Ba4BiTaO8 (Cmmm) by BEEF-vdW → E_f -2.66 eV/atom
S₂V (P6₃mc, hexagonal) by rVV10 (remark: without LO-TO splitting) → maximum zone-center phonon frequency (no LO-TO splitting) 413 cm^-1; vs experimental value: S2V (P-3m1): highest zone-centre phonon = 390 cm⁻¹ (powder, 5 K, far-infrared absorption in a CsI pellet)
Al₂Cu₃Y (Cmmm, orthorhombic) by hybrid DFT (HSE06) → E_f -0.44 eV/atom
ordered AgIn₀.₅Ga₀.₅ (P4/mmm, tetragonal) by SevenNet-l3i5 (machine-learned potential) → second-order elastic constant C11 52.73 GPa, second-order elastic constant C12 70.33 GPa, second-order elastic constant C13 59.18 GPa, second-order elastic constant C33 75.90 GPa, second-order elastic constant C44 -6.92 GPa
Cd₄S₄SeZn (R3m, rhombohedral) by DFT (r2SCAN) → theoretical minimum direct energy gap 1.551 eV
Al₇Cu (Cmmm, orthorhombic) by DFT (r2SCAN) → volume per atom 15.3 A^3/atom
ordered Ge₀.₂₅Si₀.₇₅ (P-6m2, hexagonal), -3% biaxial strain in the (0001) plane by r2SCAN-L → total energy per atom referenced to zero strain 27.69 meV per atom, mean in-plane normal stress in the tension-positive convention -7.235 GPa
VWCu2 (Cmmm) by hybrid DFT (HSE06) → near-Fermi-level density of states (DOS, window half-width ≈ 0.2 eV) 0.671 states/eV per atom, average electron speed at the Fermi level 4.223 10⁵ m/s, Hill shear modulus 67.37 GPa, Young's modulus E in the Hill approximation 182.2 GPa, polycrystalline Poisson's ratio ν (Hill average) 0.352, longitudinal acoustic velocity (polycrystalline average) 5.087 km/s
InNaS₂ (R-3m, rhombohedral) by vdW-DF2 → E_f -1.07 eV/atom
Hf₂S₂Se₂Te₂Zr (C2/m, monoclinic) by r2SCAN+D3(BJ)-ATM → E_f -1.47 eV/atom
Ag₂CdGeS₂Se₂ (P1, triclinic) by rev-vdW-DF2 → theoretical minimum direct energy gap 0.450 eV
BeGe₂MgP₄ (I-4, tetragonal) by revTPSS (remark: doubtful: it includes the strain energy of another functional's geometry) → E_f -0.27 eV/atom